Simulation summary

| Compound | Space group | System | experimental value | Theory | Remark | Result |
|---|---|---|---|---|---|---|
| AlSiTe | R-3m | sheared by +4.5% between the [1-100] and [0001] axes | - | r2SCAN+rVV10 | - | average nearest-neighbor distance 2.495 angstrom; shortest Te nearest-neighbour distance 2.641 angstrom; maximum first-shell Te–neighbour separation r<sub>max</sub> 2.649 angstrom |
| stannite copper cadmium tin selenide | - | - | volume = 24.26 Å³/atom (diffraction) | CHGNet 0.3.0 (machine-learned potential) | - | cell volume per atom 25.4 Å³/atom |
| Ca<sub>2</sub>SiTe<sub>4</sub> | I-42m | - | - | GAM | - | formation energy from the elements -0.62 eV per atom |
| ZnLaYAl | F-43m | - | - | AM05 | - | cell volume per atom 24.3 Å³/atom |
| BeGeN<sub>2</sub> | I-42d | (100) in-plane biaxial strain of -0.8% | - | PBEsol | - | cell volume per atom 9.2 Å³/atom |
| BaIn<sub>4</sub>GeSi<sub>2</sub> | P4/mmm | fixed BaMg<sub>4</sub>GeSi<sub>2</sub> cell | - | HSE06 | - | DOS near E<sub>F</sub> (about ±0.2 eV) 0.473 states/eV per atom |
| wolframite-type InVO4 | P2/c | - | - | HSE06 | - | theoretical band gap 3.05 eV |
| Zr<sub>2</sub>AlSb<sub>3</sub> | P-4m2 | - | - | PET-MAD-S 1.6 (machine-learned potential) | without LO-TO splitting | highest-frequency Γ mode without LO–TO splitting 269 cm⁻¹ |
| Ba2Pb3SnS6 | C2 | - | - | PET-MAD-S 1.6 (machine-learned potential) | - | maximum zone-centre phonon frequency ω<sub>max</sub> of the modelled cell 245.5 cm⁻¹ |
| Ir<sub>2</sub>Ga<sub>3</sub> | P-3m1 | - | - | optB88-vdW | - | cell volume per atom 16.3 Å³/atom |
| NaBaHgAs | F-43m | - | - | r2SCAN | - | formation energy from the elements -0.78 eV per atom |
| L12 Pd<sub>3</sub>Cu | - | - | - | r2SCAN | - | cell volume per atom 14.1 Å³/atom |